formula, symmetry, lab value, theory, E_form [eV atom⁻¹]
SrTiO3, R3c, "SrTiO3 (cubic, Pm-3m): formation enthalpy -1670.7 kJ/mol, or -3.4631 eV/atom (298 K)", DFT-r2SCAN, -3.45
Li3Pt2, R-3m, -, DFT-PBE, -0.46
Ce2ThO6, P-3m1, -, DFT-r2SCAN, -3.87
Ge2TeSeS2, C2, -, r2SCAN+rVV10, -0.26
RbNa2Bi, Fm-3m, -, r2SCAN+rVV10, -0.51
LiTb3MgNi3, Cm, -, DFT-PBEsol, -0.20
NaLi2Au, Fm-3m, -, DFT-r2SCAN, -0.30
delta-LiAlO2, -, "LiAlO2 (P41212): formation enthalpy -1190 kJ/mol, or -3.08 eV/atom (298 K, Kubaschewski's thermochemical tables)", DFT-r2SCAN, -2.95